When Ga2S3 (C2) is calculated with r2SCAN+rVV10, the atomic volume is 22 Å^3/atom. Experimentally, Ga2S3 (Cc) has a volume of 21.34 Å³/atom (294 K, diffraction).